First-principles data

We ran r2SCAN on Mg2Zr6N9 in Cmc21 and found that its incompressibility is 211 GPa. We ran r2SCAN on Ta2CSe2 in P-3m1, no. 164 and found that its incompressibility is 53 GPa. We ran r2SCAN on Sc4ZrN5 in Immm, no. 71 and found that its incompressibility is 224 GPa. We ran r2SCAN+rVV10 on InTaSe2 in P-6m2, no. 187 and found that its incompressibility is 53 GPa. When CuSc3O6 in Ibca is calculated with r2SCAN, the incompressibility is 145 GPa. When Al6HfTcSi16O42(O2)3 in P1, no. 1 is calculated with r2SCAN+rVV10, the incompressibility is 61 GPa. We ran LDA on Zr5In7Ga5Sn3 in F222, no. 22 and found that its incompressibility is 103 GPa. We ran r2SCAN+rVV10 on Ba2(O2)5 in C2/m, no. 12 and found that its incompressibility is 37 GPa. When Hf5Ge4 in Pnma is calculated with r2SCAN, the incompressibility is 138 GPa. When CaZn2MnN16H32Cl8 in P2/m, no. 10 is calculated with r2SCAN+rVV10, the incompressibility is 28 GPa. We ran r2SCAN+rVV10 on Sr6Cd2As2S5 in R-3m, no. 166 and found that its incompressibility is 54 GPa. When MgCuAl2GeAs3S2 in C222, no. 21 is calculated with r2SCAN, the incompressibility is 73 GPa. We ran r2SCAN on LiV3O4 in Pm-3m, no. 221 and found that its incompressibility is 195 GPa. When lanthanum vanadate in P2_1/c, no. 14 is calculated with r2SCAN, the incompressibility is 105 GPa. As measured, it has a bulk modulus of 99 GPa (equation of state). We ran r2SCAN+rVV10 on AgIn3As2S2 in P-4m2, no. 115 and found that its incompressibility is 61 GPa. When PdGeS in Pca2_1, no. 29 is calculated with r2SCAN, the incompressibility is 118 GPa. We ran r2SCAN+U+rVV10 on TlCu(SO4)(OH) in P2_1/m, no. 11 and found that its incompressibility is 46 GPa. When LiCu6O8 in P-1, no. 2 is calculated with r2SCAN, the incompressibility is 92 GPa. We ran r2SCAN on PdAgAu in Imm2 and found that its incompressibility is 146 GPa. When KLaCu2Sb2S6 in Pmn2_1, no. 31 is calculated with r2SCAN, the incompressibility is 34 GPa. When Zn3BeS4 in Pmn2_1, no. 31 is calculated with r2SCAN+rVV10, the incompressibility is 85 GPa. When GaSnSbO6 in Cmmm, no. 65 is calculated with r2SCAN, the incompressibility is 211 GPa. We ran r2SCAN+rVV10 on BiAl2Te4 in P-4n2, no. 118 and found that its incompressibility is 15 GPa. We ran r2SCAN+rVV10 on La3ZnAlS7 in P6_3, no. 173 and found that its incompressibility is 64 GPa. We ran r2SCAN on La2O3 in R-3m and found that its incompressibility is 117 GPa. When La2O3 (A-type hexagonal, P-3m1) is measured, the bulk modulus is 113 GPa. We ran r2SCAN on tetragonal garnet calcium metagermanate and found that its incompressibility is 129 GPa. Measurements on CaGeO3 (I41/a) find a bulk modulus of 124 GPa (garnet). When ordered AlSb0.5As0.5 in Pmn2_1, no. 31 is calculated with r2SCAN+rVV10, the incompressibility is 66 GPa. We ran LDA on 4H-gallium arsenide and found that its incompressibility is 74 GPa. In the lab, GaAs (zincblende, F-43m) shows a bulk modulus of 74.8 GPa. When Zr10MnSb5 in I422 is calculated with r2SCAN, the incompressibility is 115 GPa. We ran r2SCAN+rVV10 on Ba2Nd2Cd2H in I4/mmm, no. 139 and found that its incompressibility is 30 GPa. We ran r2SCAN on Mg10Ni3Pt27 in I4/m, no. 87 and found that its incompressibility is 198 GPa. We ran r2SCAN on Co8Ga7Ge5 in P3m1, no. 156 and found that its incompressibility is 163 GPa.